Relaxed structures from a DFT study of interstitial Au in SiO2 (P3221)

They can include metastable forms and reference structures, such as a clean host or a free molecule. Learned potentials proposed many of the starting structures, and made any amorphous part.

A periodic cell (AuO108Si54, charge -2, atomic moments summing to 0.6 μB), relaxed in r2SCAN with forces of up to 0.10 eV/Å left:
163
Lattice="7.3794 -4.2605 -10.8317 0 8.521 -10.8317 7.3794 4.2605 10.8317" pbc="T T T"
O 8.759 5.373 -17.401
O 6.162 3.743 -16.749
Si 6.361 2.242 -16.187
O 7.808 2.315 -15.496
O 7.705 6.047 -15.062
Si 11.184 6.236 -14.452
Si 8.833 1.872 -14.362
Si 6.26 6.293 -14.393
O 5.716 4.907 -13.775
O 10.647 4.871 -13.784
O 8.33 0.494 -13.693
O 11.235 7.398 -13.335
O 8.865 3.017 -13.239
O 6.339 7.398 -13.219
Si 7.246 -0.007 -12.609
Si 4.759 4.288 -12.632
Si 9.694 4.257 -12.628
O 6.349 1.212 -12.056
O 8.625 5.345 -12.118
O 3.827 5.44 -11.999
O 5.665 3.656 -11.452
O 8.265 7.864 -11.473
O 13.078 7.906 -11.482
O 8.032 -0.643 -11.356
O 10.615 3.675 -11.433
O 3.237 7.929 -11.435
Si 8.748 6.423 -10.883
Si 8.608 -2.031 -10.781
Si 6.222 2.275 -10.84
Si 11.092 2.278 -10.808
Si 3.776 6.538 -10.811
Si 13.545 6.513 -10.798
O 10.282 6.377 -10.457
O 7.657 2.52 -10.153
O 5.23 6.756 -10.177
O 7.683 5.935 -9.759
O 7.587 -2.606 -9.678
O 5.205 1.7 -9.722
O 2.754 6.018 -9.672
O 10.115 1.789 -9.616
O 12.583 6.044 -9.628
Si 1.281 6.251 -9.056
Si 6.156 -2.342 -8.978
Si 3.766 1.955 -9.034
Si 8.653 2.022 -8.977
Si 6.278 6.247 -9.037
Si 11.096 6.36 -8.911
O 8.111 0.622 -8.377
O 5.721 4.837 -8.435
O 10.559 4.877 -8.37
O 3.253 9.118 -8.363
O 13.088 9.055 -8.322
Au 9.586 8.048 -8.126
O 3.887 3.056 -7.859
O 6.353 7.318 -7.858
O 1.361 7.358 -7.88
O 6.292 -1.194 -7.841
O 8.714 3.102 -7.786
O 11.897 6.866 -7.407
Si 7.374 8.519 -7.313
Si 7.215 -0.036 -7.205
Si 4.818 4.229 -7.249
Si 9.664 4.287 -7.19
Si 2.307 8.482 -7.214
Si 12.407 8.331 -7.042
O 11.235 1.126 -6.561
O 3.873 5.362 -6.598
O 6.357 9.643 -6.59
O 6.273 1.081 -6.517
O 8.69 5.351 -6.477
O 13.811 5.321 -6.446
O 11.437 9.437 -6.349
O 3.289 -0.811 -6.18
O 0.885 3.531 -6.171
O 8.193 -0.644 -6.072
O 5.748 3.611 -6.076
O 10.622 3.636 -6.046
O 3.206 7.832 -6.04
O 7.798 7.82 -5.772
Si 3.832 -2.096 -5.372
Si 8.707 -2.024 -5.412
Si 1.343 2.179 -5.443
Si 6.253 2.245 -5.39
Si 11.167 2.267 -5.42
Si 3.822 6.474 -5.425
Si 8.583 6.504 -5.343
O 10.177 -1.805 -4.795
O 2.814 2.411 -4.839
O 7.721 2.464 -4.768
O 12.638 2.504 -4.794
O 5.279 6.758 -4.815
O 5.238 -1.679 -4.689
O 10.069 6.796 -4.744
O 12.599 6.122 -4.274
O 5.259 10.241 -4.253
O 5.262 1.807 -4.185
O 10.191 1.751 -4.236
O 2.895 5.915 -4.214
O 10.168 10.283 -4.205
O 7.702 5.855 -4.116
Si 3.766 1.99 -3.61
Si 8.731 1.989 -3.598
Si 13.624 2.013 -3.616
Si 6.227 6.249 -3.608
Si 11.13 6.314 -3.643
Si 8.699 10.519 -3.588
O 5.548 4.925 -2.991
O 10.655 4.914 -2.992
O 3.266 0.607 -2.95
O 8.215 0.611 -2.947
O 13.102 0.649 -2.946
O 8.18 9.156 -2.91
O 3.686 3.148 -2.491
O 8.805 3.125 -2.455
O 13.674 3.154 -2.469
O 6.29 7.383 -2.454
O 11.2 7.417 -2.455
O 8.763 11.653 -2.43
Si 2.314 0.01 -1.784
Si 12.146 0.003 -1.807
Si 4.602 4.309 -1.849
Si 9.729 4.288 -1.827
Si 7.206 8.529 -1.786
Si 7.306 0.004 -1.748
O 11.192 1.141 -1.178
O 1.385 1.176 -1.166
O 3.671 5.431 -1.163
O 8.786 5.415 -1.162
O 6.391 1.179 -1.128
O 6.255 9.656 -1.146
O 5.535 3.672 -0.722
O 10.708 3.678 -0.694
O 8.134 7.896 -0.619
Si 11.059 2.254 -0.013
Si 6.172 2.363 -0.045
Si 8.676 6.518 0.01
O 7.588 2.917 0.501
O 5.206 6.683 0.618
O 7.671 11.014 0.608
O 2.641 2.518 0.75
O 10.129 6.764 0.667
O 12.469 2.416 0.752
O 5.112 1.839 1.049
O 9.888 1.846 1.001
O 7.675 6.009 1.171
Si 8.423 2.123 1.654
Si 3.731 2.001 1.827
Si 6.208 6.232 1.804
O 7.405 0.95 2.02
O 10.605 4.835 2.429
O 8.145 9.12 2.405
O 5.705 4.853 2.468
O 8.68 3.09 2.93
O 3.834 3.094 3.013
O 6.276 7.365 2.957
Si 9.69 4.147 3.577
Si 4.788 4.228 3.646
Si 7.262 8.478 3.595
O 8.776 5.256 4.303
O 5.72 3.616 4.808
Si 6.27 2.201 5.398
O 7.705 2.509 6.086
O 7.712 6.039 6.586

A periodic cell (AuO48Si24, charge -2, atomic moments summing to 0.6 μB), relaxed in r2SCAN with forces of up to 0.24 eV/Å left:
73
Lattice="-4.9196 -8.521 0 -9.8392 0 0 0 0 -10.8317" pbc="T T T"
Si -8.692 -6.197 -10.829
Si -6.165 -1.915 -10.772
O -7.176 -6.111 -10.272
O -4.695 -6.976 -9.985
O -9.811 -1.478 -10.024
O -12.13 -5.966 -9.908
O -4.817 -1.733 -9.907
O -7.335 -2.41 -9.771
O -2.229 -2.4 -9.802
O -9.618 -6.744 -9.615
Si -6.065 -6.627 -9.218
Si -8.749 -2.149 -9.057
Si -3.583 -2.259 -9.012
Si -11.048 -6.548 -8.892
O -9.286 -3.572 -8.505
O -6.577 -7.926 -8.417
O -3.897 -3.73 -8.398
O -11.518 -7.962 -8.269
O -5.851 -5.457 -8.124
O -8.535 -1.169 -7.779
O -3.454 -1.213 -7.763
O -10.928 -5.473 -7.69
Si -4.98 -4.328 -7.378
Si -9.989 -4.246 -7.229
Si -2.517 -0.035 -7.208
Si -7.552 -0.08 -7.126
O -5.925 -3.119 -6.909
O -13.366 -7.435 -6.466
O -8.366 -7.418 -6.538
O -10.875 -3.177 -6.417
O -8.824 -4.846 -6.299
O -4.236 -4.955 -6.088
O -1.511 -0.606 -6.075
O -6.644 -0.771 -5.997
Si -6.157 -2.255 -5.554
Si -8.423 -6.176 -5.501
Si -3.633 -6.262 -5.362
Si -10.902 -1.973 -5.33
O -6.976 -5.95 -4.839
O -12.026 -5.899 -4.768
O -7.282 -3.074 -4.755
O -4.722 -2.055 -4.841
O -9.446 -1.759 -4.691
O -9.496 -6.493 -4.364
O -4.628 -6.736 -4.178
O -2.182 -2.358 -4.228
Si -10.94 -6.377 -3.648
Si -6.092 -6.417 -3.573
Si -8.298 -2.357 -3.641
Si -3.68 -2.224 -3.631
O -11.288 -7.794 -3.07
O -6.825 -7.694 -2.917
O -7.106 -1.53 -2.934
O -8.963 -3.601 -2.825
O -4.041 -3.567 -2.82
O -3.761 -0.956 -2.637
O -10.897 -5.257 -2.508
O -5.975 -5.283 -2.437
Au -9.65 -0.715 -1.958
Si -7.388 -0.064 -2.026
Si -7.846 -8.359 -1.831
Si -5.026 -4.193 -1.704
Si -10.036 -4.142 -1.742
O -8.795 -7.161 -1.293
O -12.882 -7.088 -1.314
O -11.122 -3.167 -1.088
O -5.959 -3.111 -1.002
O -6.538 -0.533 -0.646
O -4.142 -4.851 -0.539
O -9.177 -4.753 -0.498
O -2.327 -0.454 -0.463
Si -1.267 -1.751 -0.198
Si -13.369 -6.269 -0.062

A periodic cell (AuO48Si24, charge -2, atomic moments summing to 0.6 μB), relaxed in r2SCAN with forces of up to 0.30 eV/Å left:
73
Lattice="-4.9196 -8.521 0 -9.8392 0 0 0 0 -10.8317" pbc="T T T"
O -7.01 -6.051 -10.196
O -11.945 -6.03 -10.238
O -4.69 -1.682 -10.143
O -9.653 -2.628 -10.003
O -9.48 -6.725 -9.653
O -7.055 -2.538 -9.664
O -2.24 -2.582 -9.636
O -4.432 -6.132 -9.284
Si -10.968 -6.467 -9.062
Si -5.986 -6.419 -8.979
Si -3.659 -2.223 -9.019
Si -8.497 -2.453 -8.949
O -11.489 -7.836 -8.367
O -6.441 -7.851 -8.346
O -4.292 -3.494 -8.254
O -8.691 -3.718 -7.96
O -8.493 -1.115 -8.008
O -10.841 -5.334 -7.902
O -3.506 -1.038 -7.913
O -6.23 -5.363 -7.755
Si -7.456 -8.463 -7.264
Si -7.559 -0.004 -7.303
Si -5.196 -4.275 -7.181
Si -9.929 -4.274 -7.107
O -8.379 -7.286 -6.659
O -13.42 -7.434 -6.578
O -10.899 -3.084 -6.589
O -6.216 -3.224 -6.502
O -6.628 -0.664 -6.152
O -4.199 -4.935 -6.066
O -1.669 -0.587 -6.053
O -9.222 -4.932 -5.813
Si -6.124 -2.021 -5.455
Si -8.531 -6.317 -5.383
Si -3.645 -6.31 -5.42
Si -10.976 -1.97 -5.421
O -4.579 -1.928 -5.026
O -12.018 -6.102 -4.77
O -9.51 -1.744 -4.791
O -7.107 -6.074 -4.681
O -9.531 -7.001 -4.341
O -4.653 -6.822 -4.266
O -2.14 -2.457 -4.253
O -7.038 -2.378 -4.18
Si -10.946 -6.636 -3.657
Si -3.654 -2.21 -3.733
Si -8.519 -2.167 -3.577
Si -6.064 -6.549 -3.536
O -11.37 -8.072 -3.076
O -8.981 -3.553 -2.923
O -4.115 -3.529 -2.935
O -3.791 -0.859 -2.881
O -6.553 -7.913 -2.828
O -10.718 -5.458 -2.589
O -5.957 -5.343 -2.476
O -8.501 -0.976 -2.5
Si -12.412 -8.39 -1.858
Si -2.794 -0.06 -1.889
Si -9.936 -4.275 -1.821
Si -5.036 -4.206 -1.778
O -12.941 -6.901 -1.553
O -8.505 -7.371 -1.178
O -10.955 -3.222 -1.206
O -6.005 -3.046 -1.191
O -2.378 -1.148 -0.83
O -8.96 -4.899 -0.692
O -4.173 -4.834 -0.599
O -6.667 -0.575 -0.639
Au -4.886 -8.448 -0.008
Si -8.478 -6.265 -0.004
Si -3.645 -6.304 -0.002
Si -1.193 -2.06 -0.003
Si -6.112 -1.953 -0.003

A periodic cell (AuO108Si54, charge -2, atomic moments summing to 0.6 μB), relaxed in r2SCAN with forces of up to 0.11 eV/Å left:
163
Lattice="7.3794 -4.2605 -10.8317 0 8.521 -10.8317 7.3794 4.2605 10.8317" pbc="T T T"
O 8.55 5.269 -17.48
O 5.717 3.671 -16.871
Si 6.257 2.287 -16.256
O 7.7 2.534 -15.581
O 7.695 6.046 -15.097
Si 11.042 6.348 -14.585
Si 8.686 2.043 -14.398
Si 6.238 6.282 -14.448
O 5.713 4.895 -13.813
O 10.595 5.012 -13.793
O 8.172 0.673 -13.746
O 8.75 3.207 -13.278
O 6.304 7.38 -13.267
Si 7.234 -0.013 -12.614
Si 4.769 4.287 -12.648
Si 9.699 4.342 -12.632
O 6.269 1.153 -12.01
O 3.844 5.444 -12.023
O 8.758 5.459 -11.954
O 12.319 7.404 -11.634
O 5.692 3.659 -11.48
O 10.637 3.677 -11.497
O 3.208 7.928 -11.46
O 8.118 -0.618 -11.442
O 8.132 7.947 -11.441
Au 7.405 -4.192 -10.831
Si 8.622 -2.084 -10.833
Si 6.23 2.272 -10.849
Si 11.155 2.303 -10.832
Si 13.599 6.538 -10.832
Si 3.747 6.55 -10.839
Si 8.659 6.566 -10.784
O 7.692 2.546 -10.221
O 5.218 6.825 -10.22
O 10.061 6.818 -10.069
O 5.244 1.787 -9.659
O 10.141 1.804 -9.674
O 7.629 6.028 -9.662
O 2.845 5.962 -9.642
O 12.582 5.998 -9.625
O 7.798 -1.901 -9.288
Si 6.242 -2.097 -8.96
Si 3.775 2.01 -9.033
Si 8.676 2.036 -9.04
Si 1.37 6.008 -8.959
Si 6.177 6.307 -9.034
Si 11.163 6.303 -9.004
O 8.102 0.694 -8.387
O 5.629 4.935 -8.396
O 8.151 9.168 -8.369
O 10.633 4.925 -8.331
O 3.22 9.17 -8.341
O 13.14 9.283 -8.295
O 1.205 4.726 -7.964
O 1.343 7.32 -7.99
O 8.763 3.153 -7.87
O 6.266 7.416 -7.86
O 11.248 7.445 -7.854
O 6.002 -0.948 -7.811
O 3.854 3.101 -7.843
Si 7.14 0.053 -7.261
Si 2.214 8.473 -7.291
Si 4.744 4.285 -7.213
Si 9.702 4.278 -7.201
Si 7.209 8.551 -7.21
Si 12.185 8.583 -7.212
O 11.218 1.179 -6.631
O 6.326 1.259 -6.569
O 8.746 5.409 -6.562
O 13.761 5.435 -6.586
O 6.276 9.687 -6.554
O 11.214 9.696 -6.561
O 3.786 5.386 -6.537
O 8.074 -0.68 -6.157
O 3.246 -0.574 -6.056
O 5.738 3.742 -6.059
O 3.145 7.873 -6.095
O 8.151 7.917 -6.06
O 10.633 3.65 -6.027
O 0.618 3.549 -5.77
Si 8.6 -2.075 -5.55
Si 3.779 -1.954 -5.416
Si 11.161 2.247 -5.421
Si 6.274 2.366 -5.415
Si 3.728 6.542 -5.409
Si 8.682 6.539 -5.416
Si 1.265 2.159 -5.283
O 10.127 -1.938 -5.064
O 5.241 -1.725 -4.777
O 7.734 2.59 -4.77
O 5.21 6.785 -4.808
O 10.142 6.771 -4.773
O 2.736 2.403 -4.676
O 12.61 2.407 -4.742
O 10.136 1.73 -4.284
O 5.289 1.857 -4.261
O 7.674 6.03 -4.266
O 12.612 6.03 -4.279
O 10.152 10.31 -4.27
O 2.777 6.069 -4.191
O 5.187 10.383 -4.246
Si 3.837 1.961 -3.57
Si 8.7 2.005 -3.614
Si 6.215 6.295 -3.631
Si 11.162 6.27 -3.623
Si 8.702 10.594 -3.62
Si 13.593 1.905 -3.543
O 3.538 0.475 -3.02
O 8.123 0.639 -2.985
O 5.709 4.92 -2.962
O 10.649 4.887 -2.972
O 8.188 9.214 -2.975
O 10.854 -0.841 -2.87
O 13.03 0.577 -2.839
O 13.692 3.13 -2.498
O 6.308 7.426 -2.501
O 11.225 7.395 -2.464
O 8.829 11.772 -2.539
O 3.911 3.115 -2.445
O 8.815 3.097 -2.432
Si 11.878 -0.055 -1.874
Si 2.421 0.109 -1.872
Si 7.212 0.026 -1.798
Si 4.785 4.284 -1.793
Si 9.732 4.257 -1.797
Si 7.236 8.572 -1.827
O 1.813 1.553 -1.545
O 6.284 1.189 -1.176
O 11.1 1.199 -1.192
O 3.852 5.436 -1.157
O 8.768 5.377 -1.17
O 6.263 9.652 -1.21
O 8.227 7.874 -0.756
O 5.719 3.687 -0.61
O 10.66 3.685 -0.611
Si 6.21 2.283 0.016
Si 11.158 2.272 0.007
Si 8.713 6.534 -0.044
O 2.764 2.475 0.607
O 7.68 2.51 0.649
O 12.62 2.495 0.629
O 10.171 6.771 0.615
O 5.225 6.804 0.665
O 7.608 10.121 0.804
O 7.704 6.059 1.123
O 5.221 1.755 1.175
O 10.15 1.801 1.189
Si 3.729 2.008 1.779
Si 8.686 2.023 1.815
Si 6.266 6.321 1.8
O 5.751 4.934 2.447
O 10.599 4.898 2.432
O 3.854 3.158 2.916
O 8.742 3.144 2.981
O 6.402 7.432 2.961
Si 4.78 4.291 3.569
Si 9.683 4.291 3.615
Si 7.337 8.486 3.753
O 8.751 5.436 4.264
O 5.706 3.684 4.748
Si 6.213 2.311 5.423
O 7.682 2.534 6.039
O 7.651 5.789 6.648

A periodic cell (AuO48Si24, charge -2, net moment 1 μB), relaxed in HSE06:
73
Lattice="-4.9196 -8.521 0 -9.8392 0 0 0 0 -10.8317" pbc="T T T"
O -11.973 -6.034 -10.216
O -7.033 -6.049 -10.184
O -4.703 -1.691 -10.137
O -9.675 -2.64 -9.978
O -9.502 -6.727 -9.659
O -2.255 -2.587 -9.654
O -7.074 -2.538 -9.68
O -4.454 -6.121 -9.302
Si -10.979 -6.457 -9.056
Si -5.995 -6.402 -8.981
Si -8.505 -2.443 -8.951
Si -3.66 -2.219 -9.024
O -11.482 -7.821 -8.347
O -6.428 -7.833 -8.341
O -4.284 -3.48 -8.238
O -8.485 -1.104 -8.015
O -10.828 -5.322 -7.906
O -8.679 -3.696 -7.945
O -3.487 -1.027 -7.936
O -6.225 -5.346 -7.763
Si -7.44 -8.463 -7.272
Si -7.554 -0.004 -7.301
Si -5.186 -4.273 -7.177
Si -9.914 -4.271 -7.108
O -8.364 -7.297 -6.657
O -13.416 -7.444 -6.57
O -10.89 -3.099 -6.576
O -6.201 -3.236 -6.48
O -6.625 -0.675 -6.16
O -4.192 -4.946 -6.076
O -1.663 -0.603 -6.068
O -9.208 -4.94 -5.825
Si -8.529 -6.324 -5.391
Si -3.649 -6.317 -5.42
Si -6.133 -2.023 -5.448
Si -1.142 -1.979 -5.421
O -4.594 -1.921 -5.015
O -12.032 -6.102 -4.76
O -9.528 -1.745 -4.775
O -7.117 -6.075 -4.674
O -9.548 -6.991 -4.363
O -4.663 -6.822 -4.275
O -2.157 -2.457 -4.266
O -7.056 -2.371 -4.182
Si -10.949 -6.626 -3.661
Si -3.661 -2.196 -3.732
Si -8.529 -2.152 -3.569
Si -6.067 -6.543 -3.538
O -11.357 -8.061 -3.069
O -8.982 -3.531 -2.901
O -4.112 -3.513 -2.932
O -3.778 -0.838 -2.897
O -6.549 -7.899 -2.82
O -10.711 -5.446 -2.603
O -5.948 -5.33 -2.496
O -8.492 -0.957 -2.504
Si -12.391 -8.39 -1.856
Si -2.782 -0.063 -1.888
Si -9.933 -4.275 -1.816
Si -5.022 -4.211 -1.784
O -12.918 -6.914 -1.536
O -8.496 -7.388 -1.161
O -10.953 -3.239 -1.188
O -5.994 -3.067 -1.183
O -2.377 -1.175 -0.857
O -8.96 -4.915 -0.699
O -6.652 -0.594 -0.651
O -4.161 -4.86 -0.622
Au -4.886 -8.453 -0.006
Si -8.49 -6.276 0.001
Si -3.657 -6.328 -0.003
Si -1.194 -2.062 -0.003
Si -6.114 -1.969 -0.007

A periodic cell (AuO48Si24, charge -3), relaxed in HSE06 with forces of up to 0.32 eV/Å left:
73
Lattice="-4.9196 -8.521 0 -9.8392 0 0 0 0 -10.8317" pbc="T T T"
Au -4.929 -8.495 -10.806
Si -3.695 -6.375 -10.821
Si -8.42 -6.311 -10.824
Si -1.192 -2.066 -10.826
O -11.956 -6.068 -10.26
O -6.971 -6.104 -10.162
O -4.824 -1.587 -10.086
O -9.844 -2.834 -9.757
O -7.192 -2.557 -9.768
O -9.474 -6.683 -9.664
O -2.394 -2.587 -9.726
O -4.369 -6.017 -9.191
Si -10.964 -6.421 -9.086
Si -5.898 -6.413 -8.971
Si -3.732 -2.151 -9.034
Si -8.569 -2.463 -8.934
O -11.446 -7.774 -8.33
O -6.3 -7.843 -8.291
O -4.422 -3.333 -8.177
O -8.483 -1.06 -8.087
O -3.462 -0.943 -7.978
O -10.791 -5.274 -7.946
O -6.257 -5.353 -7.773
O -8.587 -3.63 -7.802
Si -7.39 -8.431 -7.282
Si -7.512 -0.027 -7.334
Si -5.209 -4.302 -7.175
Si -9.897 -4.239 -7.108
O -8.285 -7.225 -6.7
O -10.907 -3.083 -6.59
O -13.346 -7.522 -6.498
O -6.229 -3.412 -6.296
O -6.558 -0.798 -6.282
O -4.127 -4.99 -6.169
O -1.692 -0.601 -6.04
O -9.273 -4.943 -5.796
Si -13.49 -6.333 -5.426
Si -8.574 -6.33 -5.403
Si -6.115 -2.081 -5.434
Si -1.145 -1.979 -5.423
O -4.566 -1.976 -5.038
O -9.516 -1.755 -4.808
O -12.085 -6.068 -4.687
O -7.232 -6.074 -4.569
O -9.656 -7.09 -4.516
O -4.744 -6.8 -4.343
O -2.134 -2.463 -4.25
O -7.041 -2.259 -4.137
Si -10.956 -6.652 -3.669
Si -3.641 -2.169 -3.73
Si -8.536 -2.093 -3.563
Si -6.095 -6.522 -3.512
O -11.358 -8.082 -3.07
O -3.769 -0.736 -3.026
O -8.945 -3.474 -2.88
O -4.085 -3.464 -2.895
O -6.511 -7.881 -2.765
O -10.548 -5.489 -2.65
O -5.92 -5.284 -2.512
O -8.573 -0.863 -2.544
Si -12.448 -8.323 -1.877
Si -2.761 -0.125 -1.905
Si -9.848 -4.3 -1.808
Si -4.996 -4.185 -1.756
O -12.907 -6.824 -1.618
O -5.975 -3.026 -1.188
O -8.449 -7.49 -1.084
O -10.883 -3.351 -1.111
O -2.444 -1.4 -1.063
O -8.806 -4.962 -0.764
O -6.74 -0.576 -0.678
O -4.192 -4.856 -0.579
Si -6.185 -1.935 -0.023

A periodic cell (AuO48Si24, charge -2, net moment 1 μB), relaxed in DD-RSH-CAM with forces of up to 0.11 eV/Å left:
73
Lattice="-4.9196 -8.521 0 -9.8392 0 0 0 0 -10.8317" pbc="T T T"
Si -8.51 -6.31 -10.826
O -7.101 -6.056 -10.128
O -12.038 -6.043 -10.143
O -4.768 -1.723 -10.087
O -9.76 -2.633 -9.885
O -9.565 -6.725 -9.708
O -2.334 -2.589 -9.721
O -7.158 -2.524 -9.75
O -4.528 -6.089 -9.376
Si -10.99 -6.429 -9.047
Si -6.028 -6.358 -8.975
Si -8.533 -2.406 -8.955
Si -3.682 -2.206 -9.023
O -11.466 -7.75 -8.278
O -6.406 -7.768 -8.301
O -4.277 -3.426 -8.179
O -8.443 -1.053 -8.074
O -10.753 -5.274 -7.958
O -3.429 -0.993 -8.003
O -8.658 -3.608 -7.907
O -6.202 -5.29 -7.791
Si -7.398 -8.472 -7.286
Si -7.532 -0.001 -7.303
Si -5.16 -4.268 -7.163
Si -9.862 -4.263 -7.117
O -8.308 -7.353 -6.614
O -13.381 -7.488 -6.524
O -10.84 -3.151 -6.516
O -6.144 -3.281 -6.402
O -6.629 -0.742 -6.214
O -4.176 -5.01 -6.127
O -1.633 -0.671 -6.138
O -9.14 -4.985 -5.901
Si -8.528 -6.354 -5.403
Si -3.666 -6.347 -5.42
Si -6.16 -2.038 -5.435
Si -1.159 -2.009 -5.421
O -4.667 -1.884 -4.939
O -12.094 -6.12 -4.71
O -9.603 -1.751 -4.705
O -7.173 -6.11 -4.62
O -9.614 -6.963 -4.44
O -4.719 -6.813 -4.32
O -2.228 -2.44 -4.324
O -7.132 -2.351 -4.223
Si -10.958 -6.601 -3.676
Si -3.68 -2.148 -3.723
Si -8.557 -2.12 -3.554
Si -6.075 -6.523 -3.536
O -11.319 -8.012 -3.043
O -4.109 -3.424 -2.88
O -3.713 -0.777 -2.935
O -6.528 -7.837 -2.764
O -8.984 -3.463 -2.834
O -10.669 -5.412 -2.662
O -5.895 -5.281 -2.564
O -8.446 -0.906 -2.542
Si -12.336 -8.397 -1.863
Si -2.737 -0.069 -1.884
Si -9.911 -4.288 -1.817
Si -4.992 -4.208 -1.793
O -12.852 -6.963 -1.461
O -8.443 -7.456 -1.09
O -10.916 -3.31 -1.119
O -5.961 -3.121 -1.133
O -2.329 -1.247 -0.951
O -8.956 -4.989 -0.749
O -4.136 -4.923 -0.695
O -6.623 -0.657 -0.709
Au -4.904 -8.486 -0.005
Si -3.668 -6.347 -0.003
Si -1.219 -2.105 -0.003
Si -6.132 -2.003 -0.012

A periodic cell (AuO48Si24, charge -3), relaxed in DD-RSH-CAM with forces of up to 0.20 eV/Å left:
73
Lattice="-4.9196 -8.521 0 -9.8392 0 0 0 0 -10.8317" pbc="T T T"
Au -4.94 -8.505 -10.828
Si -8.458 -6.362 -10.823
Si -3.705 -6.408 -10.83
O -12.041 -6.063 -10.146
O -7.068 -6.088 -10.106
O -4.897 -1.667 -10.017
O -2.461 -2.574 -9.818
O -7.302 -2.535 -9.844
O -9.555 -6.714 -9.727
O -9.931 -2.774 -9.652
O -4.491 -5.962 -9.299
Si -10.979 -6.405 -9.061
Si -5.975 -6.332 -8.955
Si -3.734 -2.162 -9.037
Si -8.61 -2.4 -8.943
O -6.313 -7.752 -8.267
O -11.436 -7.709 -8.24
O -4.351 -3.32 -8.114
O -8.449 -1.002 -8.141
O -3.402 -0.934 -8.053
O -10.688 -5.248 -7.979
O -6.249 -5.267 -7.777
O -8.57 -3.529 -7.8
Si -7.359 -8.45 -7.308
Si -7.504 -0.023 -7.327
Si -5.166 -4.288 -7.157
Si -9.825 -4.227 -7.124
O -8.258 -7.316 -6.642
O -13.325 -7.564 -6.454
O -10.842 -3.148 -6.517
O -6.598 -0.862 -6.319
O -4.117 -5.064 -6.217
O -6.13 -3.422 -6.235
O -1.645 -0.677 -6.139
O -9.144 -4.97 -5.891
Si -13.512 -6.369 -5.423
Si -8.566 -6.362 -5.416
Si -6.146 -2.082 -5.418
Si -1.162 -2.01 -5.421
O -4.652 -1.875 -4.945
O -9.604 -1.757 -4.707
O -9.725 -7.017 -4.581
O -12.157 -6.094 -4.636
O -7.275 -6.141 -4.529
O -4.797 -6.801 -4.386
O -2.224 -2.441 -4.321
O -7.129 -2.281 -4.192
Si -10.972 -6.616 -3.682
Si -3.668 -2.099 -3.714
Si -6.099 -6.512 -3.517
Si -8.564 -2.075 -3.534
O -11.293 -8.04 -3.062
O -3.69 -0.666 -3.035
O -4.119 -3.359 -2.861
O -8.957 -3.417 -2.8
O -6.479 -7.821 -2.707
O -10.558 -5.426 -2.717
O -5.871 -5.241 -2.599
O -8.49 -0.826 -2.568
Si -12.35 -8.341 -1.882
Si -2.69 -0.132 -1.897
Si -9.851 -4.312 -1.805
Si -4.975 -4.189 -1.779
O -12.777 -6.875 -1.532
O -2.356 -1.458 -1.177
O -5.959 -3.111 -1.117
O -8.377 -7.582 -1
O -10.836 -3.411 -1.022
O -8.838 -5.071 -0.828
O -4.149 -4.935 -0.69
O -6.67 -0.646 -0.734
Si -1.205 -2.088 -0.001
Si -6.206 -1.987 -0.019

A periodic cell (AuO48Si24, charge -3), relaxed in r2SCAN with forces of up to 0.39 eV/Å left:
73
Lattice="-4.9196 -8.521 0 -9.8392 0 0 0 0 -10.8317" pbc="T T T"
Si -3.691 -6.391 -10.829
Si -8.416 -6.31 -10.813
O -11.959 -6.048 -10.25
O -6.971 -6.071 -10.149
O -4.823 -1.601 -10.082
O -9.858 -2.844 -9.756
O -7.203 -2.54 -9.777
O -9.473 -6.698 -9.658
O -2.395 -2.605 -9.729
O -4.382 -6.014 -9.2
Si -10.965 -6.427 -9.08
Si -5.912 -6.402 -8.953
Si -3.733 -2.174 -9.03
Si -8.579 -2.461 -8.941
O -11.459 -7.786 -8.337
O -6.316 -7.848 -8.312
O -4.421 -3.359 -8.174
O -8.508 -1.063 -8.082
O -3.466 -0.968 -7.97
O -10.775 -5.295 -7.922
O -8.576 -3.641 -7.821
O -6.255 -5.367 -7.725
Si -7.398 -8.438 -7.29
Si -7.548 -0.011 -7.337
Si -5.223 -4.284 -7.142
Si -9.88 -4.242 -7.102
O -8.304 -7.229 -6.726
O -10.891 -3.08 -6.586
O -13.39 -7.479 -6.539
O -6.246 -3.359 -6.307
O -6.619 -0.756 -6.241
O -4.153 -4.956 -6.109
O -1.68 -0.588 -6.046
O -9.227 -4.927 -5.788
Si -13.485 -6.321 -5.421
Si -8.543 -6.331 -5.415
Si -6.13 -2.042 -5.42
Si -1.139 -1.97 -5.421
O -4.571 -1.925 -5.05
O -9.511 -1.742 -4.798
O -12.048 -6.075 -4.736
O -7.178 -6.113 -4.606
O -9.617 -7.087 -4.513
O -4.695 -6.818 -4.302
O -2.142 -2.449 -4.253
O -7.03 -2.272 -4.11
Si -10.939 -6.664 -3.693
Si -3.654 -2.155 -3.736
Si -8.534 -2.102 -3.552
Si -6.07 -6.546 -3.508
O -11.37 -8.096 -3.11
O -3.784 -0.728 -3.012
O -8.952 -3.488 -2.882
O -4.118 -3.459 -2.917
O -6.503 -7.904 -2.764
O -10.553 -5.505 -2.657
O -5.93 -5.301 -2.505
O -8.569 -0.875 -2.524
Si -12.437 -8.324 -1.883
Si -2.758 -0.135 -1.898
Si -9.859 -4.315 -1.813
Si -5.004 -4.191 -1.761
O -12.874 -6.809 -1.63
O -5.988 -3.035 -1.186
O -8.426 -7.498 -1.065
O -10.894 -3.365 -1.113
O -2.451 -1.427 -1.072
O -8.817 -4.97 -0.762
O -6.706 -0.557 -0.687
O -4.181 -4.864 -0.589
Au -4.927 -8.463 -0.012
Si -1.198 -2.077 0
Si -6.184 -1.928 -0.029
